Calculated properties

CaPb4Se5 [I4/m] by PET-OMat-S (machine-learned potential) -> volume per atom 29 A^3/atom
HfNbCrN3 [C2/c] by MS-PBEl (remark: doubtful: it includes the strain energy of another functional's geometry) -> ΔE_f -1.0 eV/atom
ZrWGe [I4/mmm] by MACE-MPA-0 (machine-learned potential) -> volume per atom 18 A^3/atom
NaBrF2 [R-3m] by rSCAN -> calculated direct gap E_g,dir 1.928 eV
AgGa3AsPSe2 [P2], P2 site ordering by PET-OMAD-S (machine-learned potential) -> ΔE_f -0.4 eV/atom
ScI3 [P6_3/m], initial structure: P63 by DSH -> calculated band-gap energy 3.9 eV
Xe [Im-3m], at 4 GPa by r²SCAN+D3(BJ) -> enthalpy relative to the fcc phase 26.67 meV atom⁻¹
LaBi2O4Cl [P4/mmm], on the lattice of TmBi2O4Cl by GGA-PBEsol -> calculated band-gap energy 1.3 eV [measured: unstrained LaBi2O4Cl (P21/c): band gap = 2.79 eV (powder, optical absorption edge)]